MACE-MPA-0 (machine-learned potential) predicts that Pd$_{5}$Pt (P$\bar{6}$2m) has a formation energy per atom of 0.01 eV per atom.
PET-OMat-S (machine-learned potential) gives CsKZn2P2 (P-3m1) a formation energy per atom of -0.44 eV per atom.
DFT-PBEsol predicts that Co2Si3 (P-3m1) has a formation energy per atom of -0.59 eV per atom.
DFT-PBEsol gives NiAgCu$_{6}$ (P2/m) a formation energy per atom of 0.06 eV per atom.
RPA@r2SCAN predicts that TiVO$_{4}$ (I$\bar{4}$m2) has a formation energy per atom of -2.77 eV per atom.
PET-OMAD-S (machine-learned potential) predicts that Ag$_{3}$CuSe$_{2}$ (R32) has a formation energy per atom of -0.02 eV per atom.
MS2 predicts that TiSn$_{2}$S$_{6}$ (P$\bar{3}$1m) (remark: doubtful: it includes the strain energy of another functional's geometry) has a formation energy per atom of -0.76 eV per atom.
DFT-PBEsol predicts that TaTiCo2 (Pmmm) (Pmmm order) (remark: doubtful) has a formation energy per atom of -0.26 eV per atom.
PET-OMat-S (machine-learned potential) predicts that TiNi$_{2}$Al$_{5}$ (I4/mmm) has a formation energy per atom of -0.54 eV per atom.
DFT-PBEsol gives PbHg$_{4}$S$_{3}$Se$_{2}$ (C2/m) a formation energy per atom of -0.17 eV per atom.
DFT-PBEsol gives CaZrP2O8 (C2/m) a formation energy per atom of -2.90 eV per atom.
r2SCAN+rVV10 gives Ti2ReS3Se3 (Cm, no. 8) a formation energy per atom of -1.05 eV per atom.
DFT-PBEsol gives Pb$_{3}$MgSe$_{4}$ (I4/mmm) a formation energy per atom of -0.67 eV per atom.
SevenNet-0 (machine-learned potential) predicts that Pb$_{3}$CdS$_{4}$ (Amm2) (remark: doubtful: it includes the strain energy of another functional's geometry) has a formation energy per atom of -0.47 eV per atom.
DFT-PBEsol gives SrMg$_{2}$Cd$_{2}$ (I4/mmm) a formation energy per atom of -0.21 eV per atom.
DFT-PBEsol predicts that BiAsTe (Pnma) has a formation energy per atom of -0.03 eV per atom.
DFT-HSE06 predicts that Ni$_{3}$PtAu$_{2}$Cu$_{9}$ (Cm) (remark: doubtful: it includes the strain energy of another functional's geometry) has a formation energy per atom of 0.02 eV per atom.
MACE-MPA-0 (machine-learned potential) predicts that MnPd$_{5}$ (Amm2) has a formation energy per atom of -0.15 eV per atom.
DFT-r2SCAN predicts that OsSe$_{4}$ (C2/m) has a formation energy per atom of -0.06 eV per atom.
MS0 predicts that MgPd2Zn (Pm-3m) (remark: doubtful: it includes the strain energy of another functional's geometry) has a formation energy per atom of -0.68 eV per atom.
DFT-PBEsol predicts that LaBiTe (P4/nmm) has a formation energy per atom of -1.24 eV per atom.
DFT-r2SCAN predicts that CaBi$_{2}$Ta$_{2}$O$_{9}$ (calcium bismuth tantalate) (I4/mmm) has a formation energy per atom of -2.59 eV per atom.
DFT-r2SCAN predicts that ordered Ru$_{2}$Si$_{0.5}$Ge$_{0.5}$ (Pmn2$_{1}$) has a formation energy per atom of -0.24 eV per atom.
DFT (LDA) predicts that RuNi$_{3}$Co$_{2}$ (P3m1) (remark: doubtful: it includes the strain energy of another functional's geometry) has a formation energy per atom of 0.13 eV per atom.
DFT-HSE06 predicts that MgNi$_{2}$ (Pnma) has a formation energy per atom of -0.01 eV per atom. Experimentally, MgNi2 (P63/mmc) has a formation enthalpy of -55.26 kJ/mol (calorimetry).
DFT-PBEsol predicts that MnBeZn2S4 (I-42m) has a formation energy per atom of -0.78 eV per atom.
DFT-r2SCAN predicts that Li3Y3AgCuZn (P-6) has a formation energy per atom of -0.15 eV per atom.
DFT (LDA) predicts that Nb$_{2}$NiAl$_{3}$ (R$\bar{3}$m) (remark: doubtful: it includes the strain energy of another functional's geometry) has a formation energy per atom of -0.50 eV per atom.
DFT-HSE06 predicts that ordered Hg$_{0.25}$Zn$_{0.75}$S$_{0.75}$Te$_{0.25}$ (R3m) (remark: doubtful: it includes the strain energy of another functional's geometry) has a formation energy per atom of -0.62 eV per atom.
DFT-HSE06 gives Zr$_{4}$Ni$_{5}$Ag$_{3}$Sn$_{4}$ (P$\bar{4}$3m) (remark: doubtful: it includes the strain energy of another functional's geometry) a formation energy per atom of -0.37 eV per atom.
r2SCAN+rVV10 gives Ni$_{4}$AgGa (Cmmm) a formation energy per atom of 0.03 eV per atom.
DFT-PBEsol gives Ti4GaC2O (P-6m2) a formation energy per atom of -1.37 eV per atom.